Computed values

compound; symmetry; system; method; remark; result; measured
W2VSe6; Cm; -; optB88-vdW; -; density of electronic states g(E) within roughly 0.2 eV on either side of the Fermi level 0.450 states/eV per atom; -
ordered Mg0.6Hg0.4Te; I-4m2; -; r2SCAN meta-GGA; -; "crystal density 5.360 g/cm³; average nearest-neighbour interatomic distance 2.810 Å; lattice parameter a 4.618 Å; c 32.31 Å; mean distance d_avg of the 4 nearest atoms from the Te site 2.818 Å"; -
Pb3Hg2Sn3S8; Cm; -; PET-OMAD-S (machine-learned potential); -; lowest Γ-point phonon frequency excluding acoustic modes (imaginary reported as negative) -45.43 cm⁻¹; -
Mg2ScTaO6; R3; -; r2SCAN meta-GGA; -; elastic-constant Debye temperature T_D 615.7 K; -
CrSeS; P3m1; -; r2SCAN+rVV10; -; average volume per atom 18.9 Å³ per atom; -
Sc5IrIn4; P4/mmm; -; MACE-MPA-0 (machine-learned potential); -; E_f -0.56 eV atom⁻¹; -
SrMg5P4; P-3m1; +2.25% shear deformation between [11-20] and [0001]; HSE03; -; calculated E_g (direct) 2.461 eV; -
cubic lanthanum scandate; -; -; revTPSS; -; calculated E_g (direct) 2.788 eV; LaScO3 (Pnma): band gap = 6.0 eV (onset of optical conductivity)
Mn23C6; Fm-3m; under 1.5 GPa; DFT (PBEsol); doubtful; "lattice parameter a 10.22 Å; crystal density 8.302 g/cm³; average nearest-neighbour interatomic distance 2.066 Å"; "Mn23C6 (Fm-3m) at ambient pressure: density = 7.478 g/cm³ (X-ray); Mn23C6 (complex fcc, Fm-3m) at ambient pressure: a = 10.585 Å"
NaPuCO5; P63/mmc; -; MACE-MPA-0 (machine-learned potential); -; E_f -2.33 eV atom⁻¹; -
Ba2VInAl2S8; P-42m; -; DFT-LDA; doubtful: it includes the strain energy of another functional's geometry; E_f -1.34 eV atom⁻¹; -
LuNi2Al5; Immm; -; MACE-MPA-0 (machine-learned potential); -; bulk modulus B_0 105 GPa; -
Sc2Zr3Co2; C2/m; under 4.5 GPa; PET-OMat-S (machine-learned potential); -; average volume per atom 18.7 Å³ per atom; -
Sc2SiSe; R-3m; uniaxial strain ε = +3% along [11-20]; r2SCAN meta-GGA; -; "density of electronic states g(E) within roughly 0.2 eV on either side of the Fermi level 0.175 states/eV per atom; mean Fermi velocity ⟨v_F⟩ 5.412 10⁵ m/s; elastic strain energy 5.821 meV per atom; uniaxial stress (tension positive) 3.100 GPa"; -
NaHoO2; R-3m; -; rVV10+U; -; largest local magnetic moment (spin contribution) 3.849 μB; -
LiP3O8; C2/m; -; DFT (PBEsol); -; E_f -2.16 eV atom⁻¹; -
indium arsenide; Pa-3; -; GFN1-xTB (tight binding); -; average volume per atom 24.0 Å³ per atom; InAs (F-43m): volume = 27.79 Å³/atom (diffraction)
Ti3Si5C8; P3m1; -; HSE06 hybrid DFT; -; average volume per atom 11.3 Å³ per atom; -
CoAuCu4Sn6; P-3m1; under 10 GPa; DFT (PBEsol); -; average volume per atom 17.1 Å³ per atom; -
RbKP6; P4/mcc; -; DFT (PBEsol); -; CBM effective mass 0.46 mₑ; -
D03 triiron aluminide; -; uniaxial strain ε = +0.75% along [110]; DFT (PBEsol); -; "local orbital moment on the most magnetic species 0.054 μB; elastic strain energy 0.324 meV per atom; uniaxial stress (tension positive) 1.511 GPa"; -
W2RhNi8; C2/m; -; DFT (PBEsol); -; E_f -0.10 eV atom⁻¹; -
BaHfV2O8; P-3m1; -; vdW-DF-C09; -; E_f -3.09 eV atom⁻¹; -
CrSn2O6; P4_2/mnm; -2.4% strain along [110], no Poisson relaxation; r2SCAN meta-GGA; -; net magnetization 0.22 μ_B/atom; -